| Formula | Symmetry | System | Theory | Remark | Result | measured |
|---|---|---|---|---|---|---|
| BaIn2O4 | P21/c | on the r2SCAN structure | G0W0 from r2SCAN | - | calculated bandgap energy 3.09 eV | band gap 2.8 eV (monoclinic, powder, diffuse reflectance) |
| NbRh3 | Pm-3m | - | BEEF-vdW | - | atomic volume 14.9 Å³ per atom | volume 14.34 Å³/atom (diffraction) |
| half-Heusler DyNiSb | - | - | rev-vdW-DF2 | 4f levels left out | calculated direct band gap 1.20 eV | - |
| Hf<sub>3</sub>Si<sub>2</sub> | P4/mbm, No. 127 | - | HSEsol | - | heat of formation -0.90 eV per atom | - |
| C14 HfMn<sub>2</sub> | - | - | MS2 | - | heat of formation -0.22 eV per atom | formation enthalpy -61 kJ/mol, or -0.21 eV per atom (give or take 0.021, by direct synthesis calorimetry) |
| 6H-B phase of Ba<sub>3</sub>NiSb<sub>2</sub>O<sub>9</sub> | - | - | DFT-PBE | - | heat of formation -1.94 eV per atom | - |
| AlB2-type CrB2 | P6/mmm | - | optB86b-vdW | - | B<sub>0</sub> 261 GPa | bulk modulus 228 GPa |
| hexagonal InGaO<sub>3</sub> | - | - | optB88-vdW | - | unit-cell edge length a 3.354 Å; unit-cell parameter c 12.180 Å | a = 3.31, c = 12.039 Å (database record of J. Inorg. Nucl. Chem. 30) |